Calculations on the (010) facet of NbVO5 [Cm, No. 8] (7.4 Å film) with DFT-PBEsol yield an E_vac − E_VBM of 7.00 eV.
Calculations on Sb incorporated on the C sublattice in Si4GeC3 [P-43m, No. 215] (1 in 12) with DFT (LDA) yield a DOS within ~0.4 eV of E_F of 0.071 states/eV per atom.
Calculations on a neutral missing Ru atom in RuB2 [Pmmn, No. 59] (24-atom cell, B-rich) with DFT-PBEsol yield a formation energy of 3.36 eV.
With DFT-PBEsol, we obtain for HfMn3Fe3Ge6 [P2, No. 3] a magnetic moment per atom of 0.74 Bohr magnetons per atom.
Calculations on the (001) facet of W2Mo [Fmmm, No. 69] (20.2 Å film) with DFT-PBEsol yield a work function Φ of 4.89 eV.
Calculations on a neutral Cu interstitial in Ga5AlP6 [P1] (24-atom cell, from the pure elements) with DFT-PBE yield a formation energy of 1.93 eV.
Calculations on Al incorporated on the Si sublattice in β-Si3N4 (1 in 12) with DFT-PBE yield a substitution energy E_sub of 1.33 eV.
Calculations on the (110) facet of Sb4Se3Te3 [P-1, No. 2] (14.0 Å film) with PET-OMAD-S (machine-learned potential) yield a γ_surf of 0.25 J/m^2.
With DFT-r2SCAN, we obtain for a 2D form of TiSSe a DOS within ~0.4 eV of E_F of 0.203 states/eV per atom.
Calculations on the (100) surface of TaNO [C2/m] (18.6 Å film) with DFT-PBEsol yield a conduction band minimum below the vacuum level of 4.71 eV.
Calculations on CoMoGe2 [P2_1, No. 4] with DFT-PBEsol yield a formation energy per atom of -0.17 eV per atom.
With DFT-r2SCAN, we obtain for Li2GeSeS2 [Cc, No. 9] (remark: doubtful: it includes the strain energy of another functional's geometry) a formation energy per atom of -0.99 eV per atom.
With optB88-vdW, we obtain for Ta incorporated on the Lu sublattice in cubic LuH2 (1 in 8) (remark: doubtful: it includes the strain energy of another functional's geometry) a substitution energy E_sub of 2.02 eV.
With DFT-PBEsol, we obtain for the (110) facet of GaP (5.8 Å film) an E_vac − E_VBM of 5.38 eV. In experiments on the (110) surface of GaP (F-43m), the ionisation energy is 5.95 eV ((110) face).
With HSE06@PBE, we obtain for the (110) surface of thortveitite-type Cd2As2O7 [C2/m] (11.1 Å film) a calculated band gap of 3.47 eV.
Calculations on Sb incorporated on the Si sublattice in Mg2GeSiN4 [Pc, No. 7] (1 in 4) with DFT-PBE yield an a-axis lattice constant of 5.192 Å, a b-axis length of 6.602 Å, a unit cell dimension c of 5.571 Å, an average bond length at the dopant site (4 nearest neighbors) of 2.101 Å and a per-atom volume change ΔV/V_0 of 4.414 %.
Calculations on the (100) facet of SnSiO4 [Pmn2_1, No. 31] (8.9 Å film) with DFT-PBE yield a calculated E_g (direct) of 0.356 eV.
Calculations on Nb incorporated on the W sublattice (next to 3 S and 3 Se) in W2S3Se [P-3m1, No. 164] (8.33% Nb) with DFT-HSE06 (remark: doubtful) yield a total spin moment per cell of 0.500 μ_B and a largest single-site spin moment (m_max) of 0.136 μ_B.
Calculations on the (110) facet of Ba2YNbO6 [Fm-3m, No. 225] (6.0 Å film) with HSE06@PBE yield a calculated band gap of 3.67 eV. Experiment gives bulk Ba2YNbO6 (Fm-3m) a band gap of 3.8 eV (powder, diffuse reflectance).
Calculations on HfZr3N4 [Pm-3m, No. 221] with MS2 yield a DOS within ~0.4 eV of E_F of 0.311 states/eV per atom.
Calculations on a neutral missing S atom (site 3 of 3) in Mo2S3Se [P3m1, No. 156] (24-atom cell) with DFT-HSE06 yield a calculated maximum gap around the Fermi energy of 0.574 eV and a calculated gap between the highest occupied and lowest unoccupied levels of 0.574 eV. As measured, Mo2S3Se (alloy, P63/mmc) has an optical gap of 1.79 eV (1 layer, photoluminescence).
Calculations on a 2D form of alpha-GeSe (3 layers) with DFT (LDA) yield an E_vac − E_VBM of 4.82 eV. Experiment gives GeSe (orthorhombic layered, Pnma) an ionisation energy of 5.48 eV (XPS).
Calculations on the (010) surface of Cd3SeTe2 [Imm2] (6.9 Å film) with HSE06@PBE yield a conduction band minimum below the vacuum level of 3.75 eV.
Calculations on Pd6SiGe2 [P-6, No. 174] with DFT-PBEsol yield a formation energy per atom of -0.64 eV per atom.
Calculations on S substituting for P (4-fold site) in Cu4TiP2As2 [P4/mmm] (1 in 8) with DFT-PBEsol yield a DOS within ~0.4 eV of E_F of 0.537 states/eV per atom.
With DFT (LDA), we obtain for GaAlO3 [Cm, No. 8] a calculated band gap of 3.12 eV. Experimentally, GaAlO3 (alloy, R-3c) has a band gap of 6.45 eV (film, XPS energy-loss onset).
With DFT-PBEsol, we obtain for a neutral Nb-on-vanadium antisite defect in NbVN2 [Pmm2, No. 25] (32-atom cell) a DOS within ~0.4 eV of E_F of 0.171 states/eV per atom.
With DFT-PBE, we obtain for Sb substituting for Sn (next to 1 Ge and 3 Si) in Sn4GeSi3 [Pm] (25% Sb) an a-axis lattice constant of 7.745 Å, a b-axis length of 4.299 Å, a unit cell dimension c of 7.423 Å, an average bond length at the dopant site (4 nearest neighbors) of 2.768 Å and a per-atom volume change ΔV/V_0 of 1.824 %.
Calculations on the (010) facet of CdIn [Cmmm, No. 65] (4.7 Å film) with DFT-PBE yield a γ_surf of 0.42 J/m^2.
Calculations on the (10-10) facet of MgZnO2 [R-3m, No. 166] (4.4 Å film) with DFT-PBE yield a γ_surf of 1.71 J/m^2.
With DFT-PBEsol, we obtain for the (001) facet of Cu (3.6 Å film) (remark: doubtful: it includes the strain energy of another functional's geometry) a γ_surf of 1.77 J/m^2. In experiments on Cu (Fm-3m), the mean surface energy is 1.7 J/m² (approximate, solid-vapour).
Calculations on KLaTi2O6 [I-42m, No. 121] with DFT-PBE yield an average ε_∞ of 6.659.